Simulation summary

Task: estimate the r2SCAN+U result for GaTaF6 (R-3).
Answer: volume per atom 17.7 Å³ per atom

Task: estimate the DFT (r2SCAN) result for La2PtGe6 (Cmmm).
Answer: volume per atom 22.6 Å³ per atom

Task: estimate the DFT (r2SCAN) result for Pt5BaSb3 (Cmcm, orthorhombic).
Answer: volume per atom 21.9 Å³ per atom

Q: What does r2SCANh give for MoLa2H6 (Fm-3m, cubic)?
A: The volume per atom is 12.1 Å³ per atom.

Task: estimate the r2SCAN+U result for Ca7Mn3F20 (P2/m).
Answer: volume per atom 12.8 Å³ per atom

Q: What does r2SCAN+rVV10 give for BiTlS3 (Pnma, orthorhombic)?
A: The volume per atom is 25.4 Å³ per atom.

Task: estimate the DFT (PBE) result for Au2Sr (Imma, orthorhombic) (no spin).
Answer: volume per atom 25.5 Å³ per atom
Measurements on Au2Sr (Imma) find a volume of 24.15 Å³/atom (diffraction).

Q: What does DFT (r2SCAN) give for CrTiO(PO4) (C2/c)?
A: The volume per atom is 11.3 Å³ per atom.